Calculated properties

- Sc3Fe4Si4 (space group Immm): r2SCAN V/N 14.9 Å³ per atom
- VPt4Zn3 (space group No. 123): r2SCAN V/N 14.2 Å³ per atom
- NdTl3 (space group No. 221): r2SCAN V/N 27.6 Å³ per atom; vs experiment: volume 26.57 Å³/atom (diffraction)
- VGa2Al (space group I-4m2): r2SCAN V/N 14.3 Å³ per atom
- RbZnMnCl5 (space group No. 15): r²SCAN+U+rVV10 V/N 26.3 Å³ per atom
- Ag3IrBr2F6 (space group C2/m): r2SCAN V/N 17.8 Å³ per atom
- Ti3Ta2MoB4 (space group No. 38): r2SCAN V/N 11.8 Å³ per atom
- PaAsTe (space group No. 139): r²SCAN+rVV10 V/N 25.1 Å³ per atom
- Sc5Zn2Sb (space group No. 140): r2SCAN V/N 21.2 Å³ per atom
- Sm5As2O10Cl (space group C2/m): r2SCAN V/N 15.3 Å³ per atom
- Zr6RhSn2 (space group No. 189): r2SCAN V/N 21.9 Å³ per atom
- La3Zn3Ge2SbO14 (space group No. 150): r2SCAN V/N 13.7 Å³ per atom; vs experiment: La3Zn3Ge2SbO14 (C2): volume 13.53 Å³/atom (diffraction)
- CaCoGa (space group No. 129): r2SCAN V/N 20.1 Å³ per atom
- BaMg2Ti2O7 (space group Imm2): r2SCAN V/N 11.5 Å³ per atom
- Ba2InGe (space group No. 38): r2SCAN V/N 37.3 Å³ per atom
- Sr2Pb2Cu3CmO8 (space group No. 10): r²SCAN+U V/N 14.7 Å³ per atom
- Y2Pd3In5 (space group No. 36): r2SCAN V/N 21.5 Å³ per atom
- Y3IrAl3GeSi (space group No. 174): r2SCAN V/N 19.5 Å³ per atom
- Li2AgIrCl8 (space group P-1): r2SCAN V/N 22.9 Å³ per atom
- Y3ScZn2 (space group No. 26): r2SCAN V/N 24.4 Å³ per atom
- NiPd4Pt4 (space group No. 139): r2SCAN V/N 14.7 Å³ per atom
- CrNi3As4 (space group No. 10): r2SCAN V/N 14.7 Å³ per atom
- ZrTaRh2 (space group No. 38): r2SCAN V/N 17.0 Å³ per atom
- CsMnMo2O8 (space group C2/m): r²SCAN+U V/N 19.1 Å³ per atom